With DFT (r2SCAN), we obtain for α-V2O5 in Pmmn, orthorhombic a crystallographic density Dx of 3.386 g/cm3, a mean distance to the closest neighbouring atom of 1.687 Å, a lattice parameter a of 3.541 Å, a lattice parameter b of 11.52 Å and a V-site bond length averaged over the 6 nearest neighbours of 1.986 Å. As measured, it has a density of 3.357 g/cm³ (rhombic, 291 K) and a = 3.562 Å (12 K, X-ray powder diffraction, on the paper's own axes).

Calculations on orthorhombic Ti2SnGeO8 in Cmmm, orthorhombic with DFT (r2SCAN) yield a crystallographic density Dx of 5.419 g/cm3, a mean distance to the closest neighbouring atom of 1.934 Å, a lattice parameter a of 6.500 Å, a lattice parameter b of 6.527 Å, a lattice constant c of 5.996 Å and a Ti-site bond length averaged over the 6 nearest neighbours of 1.965 Å.

With DFT (r2SCAN), we obtain for trigonal B2Al4AsSb5 in P3m1, trigonal a crystallographic density Dx of 4.575 g/cm3, a mean distance to the closest neighbouring atom of 2.437 Å, a lattice parameter a of 4.091 Å, a lattice constant c of 20.37 Å and a B-site bond length averaged over the 4 nearest neighbours of 2.420 Å.

With DFT-PBEsol, we obtain for hexagonal CaRu3SnGe in P-6m2, hexagonal a crystallographic density Dx of 8.162 g/cm3, a mean distance to the closest neighbouring atom of 2.657 Å, a lattice parameter a of 5.617 Å, a lattice constant c of 3.980 Å and a Ru-site bond length averaged over the 8 nearest neighbours of 2.688 Å.

Calculations on monoclinic RbNaTeBr4Cl2 in C2, monoclinic with hybrid DFT (HSE06) yield a crystallographic density Dx of 3.039 g/cm3, a mean distance to the closest neighbouring atom of 2.737 Å, a lattice parameter a of 7.243 Å, a lattice parameter b of 12.79 Å, a lattice constant c of 7.400 Å and a conventional-cell β of 92.00 deg.

With DFT (r2SCAN), we obtain for Ga6PN3Sb2 in Cm a crystallographic density Dx of 5.369 g/cm3, a mean distance to the closest neighbouring atom of 2.092 Å, a lattice parameter a of 16.69 Å, a lattice parameter b of 3.405 Å, a lattice constant c of 8.045 Å and a conventional-cell β of 96.20 deg.

Calculations on SrAl2Te2Se2 in Pnc2 with DFT-PBEsol yield a crystallographic density Dx of 4.541 g/cm3, a mean distance to the closest neighbouring atom of 2.597 Å, a lattice parameter a of 6.392 Å, a lattice parameter b of 7.997 Å, a lattice constant c of 7.936 Å and a mean separation ⟨d⟩ between tellurium and its 2 closest neighbors of 2.624 Å.

Calculations on tetragonal Cu2BrI in P42cm, tetragonal with r²SCAN+D3(BJ) yield a crystallographic density Dx of 5.189 g/cm3, a mean distance to the closest neighbouring atom of 2.319 Å, a lattice parameter a of 4.042 Å, a lattice constant c of 13.08 Å and a Cu-site bond length averaged over the 2 nearest neighbours of 2.357 Å.

With DFT (r2SCAN), we obtain for orthorhombic Mg2CrSO8 in Amm2, orthorhombic a crystallographic density Dx of 3.138 g/cm3, a mean distance to the closest neighbouring atom of 1.637 Å, a lattice parameter a of 6.389 Å, a lattice parameter b of 5.347 Å, a lattice constant c of 8.076 Å and a mean separation ⟨d⟩ between chromium and its 4 closest neighbors of 1.650 Å.

Calculations on tetragonal V5Co in P4/mmm, tetragonal with DFT (r2SCAN) yield a crystallographic density Dx of 6.873 g/cm3, a mean distance to the closest neighbouring atom of 2.534 Å, a lattice parameter a of 2.939 Å, a lattice constant c of 8.774 Å and a first-shell ⟨d⟩ at the V site of 2.681 Å.

With hybrid DFT (HSE06), we obtain for tetragonal SnHg2ZnS4 in I-42m, tetragonal a crystallographic density Dx of 5.711 g/cm3, a mean distance to the closest neighbouring atom of 2.467 Å, a lattice parameter a of 6.050 Å, a lattice constant c of 11.34 Å and a Sn-site bond length averaged over the 4 nearest neighbours of 2.783 Å.

Calculations on LaAgMoWO8 in I-4 with hybrid DFT (HSE06) yield a crystallographic density Dx of 6.367 g/cm3, a mean distance to the closest neighbouring atom of 1.898 Å, a lattice parameter a of 5.407 Å, a lattice constant c of 11.68 Å, a mean separation ⟨d⟩ between molybdenum and its 4 closest neighbors of 1.763 Å and a mean separation ⟨d⟩ between tungsten and its 4 closest neighbors of 1.778 Å.

With DFT (r2SCAN), we obtain for tetragonal ScZr3Ge2 in P-4m2, tetragonal a crystallographic density Dx of 6.392 g/cm3, a mean distance to the closest neighbouring atom of 2.807 Å, a lattice parameter a of 3.978 Å, a lattice constant c of 7.614 Å and a Ge-site bond length averaged over the 9 nearest neighbours of 2.875 Å.

Calculations on rhombohedral HGaO2 in R3m, rhombohedral with DFT (r2SCAN) yield a crystallographic density Dx of 4.846 g/cm3, a mean distance to the closest neighbouring atom of 1.381 Å, a lattice parameter a of 2.993 Å and a Ga-site bond length averaged over the 6 nearest neighbours of 1.997 Å. In the lab, HGaO2 (orthorhombic, Pnma) shows a density of 5.2 g/cm³.

Calculations on tetragonal LiLa2AgO2Se2 in P-4m2, tetragonal with DFT (r2SCAN) yield a crystallographic density Dx of 6.175 g/cm3, a mean distance to the closest neighbouring atom of 2.528 Å, a lattice parameter a of 4.120 Å, a lattice constant c of 9.232 Å and an Ag-site bond length averaged over the 4 nearest neighbours of 2.669 Å.

With DFT (r2SCAN), we obtain for K2ScSbTe3S in Pm a crystallographic density Dx of 4.271 g/cm3, a mean distance to the closest neighbouring atom of 2.951 Å, a lattice parameter a of 7.590 Å, a lattice parameter b of 4.234 Å, a lattice constant c of 8.325 Å and a conventional-cell β of 106.5 deg.

With DFT (r2SCAN), we obtain for MoGaN2 in P3m1 a crystallographic density Dx of 6.926 g/cm3, a mean distance to the closest neighbouring atom of 1.942 Å, a lattice parameter a of 3.030 Å, a lattice constant c of 5.838 Å and a Ga-site bond length averaged over the 4 nearest neighbours of 1.909 Å.

Calculations on Co3Al2 in R-3m with DFT (r2SCAN) yield a crystallographic density Dx of 5.970 g/cm3, a mean distance to the closest neighbouring atom of 2.463 Å, a lattice parameter a of 4.942 Å, a lattice constant c of 18.21 Å and a first-shell ⟨d⟩ at the Al site of 2.506 Å.

With DFT (r2SCAN), we obtain for monoclinic AuCdAlTe3 in Cm, monoclinic a crystallographic density Dx of 6.262 g/cm3, a mean distance to the closest neighbouring atom of 2.674 Å, a lattice parameter a of 14.79 Å, a lattice parameter b of 4.480 Å, a lattice constant c of 6.379 Å and a conventional-cell β of 115.5 deg.

With DFT (r2SCAN), we obtain for V2CN in P-6m2 a crystallographic density Dx of 5.216 g/cm3, a mean distance to the closest neighbouring atom of 1.968 Å, a lattice parameter a of 3.408 Å, a lattice constant c of 4.048 Å and a V-site bond length averaged over the 4 nearest neighbours of 1.982 Å.

Calculations on tetragonal Sc3MgAg2 in P4/mmm, tetragonal with DFT (r2SCAN) yield a crystallographic density Dx of 4.928 g/cm3, a mean distance to the closest neighbouring atom of 2.970 Å, a lattice parameter a of 3.436 Å, a lattice constant c of 10.70 Å and a first-shell ⟨d⟩ at the Sc site of 3.137 Å.

With DFT (r2SCAN), we obtain for monoclinic NaLiSnO3 in C2, monoclinic a crystallographic density Dx of 4.067 g/cm3, a mean distance to the closest neighbouring atom of 2.025 Å, a lattice parameter a of 9.857 Å, a lattice parameter b of 6.586 Å, a lattice constant c of 5.688 Å and a conventional-cell β of 119.6 deg.

Calculations on orthorhombic Nb2AlSiGe in Imm2, orthorhombic with DFT (r2SCAN) yield a crystallographic density Dx of 6.556 g/cm3, a mean distance to the closest neighbouring atom of 2.535 Å, a lattice parameter a of 3.653 Å, a lattice parameter b of 7.354 Å, a lattice constant c of 5.912 Å and a Nb-site bond length averaged over the 8 nearest neighbours of 2.727 Å.

Calculations on tetragonal Ba2LaTaO6 in I4/m, tetragonal with hybrid DFT (HSE06) yield a crystallographic density Dx of 7.127 g/cm3, a mean distance to the closest neighbouring atom of 2.190 Å, a lattice parameter a of 6.069 Å, a lattice constant c of 8.734 Å and a La-site bond length averaged over the 6 nearest neighbours of 2.380 Å.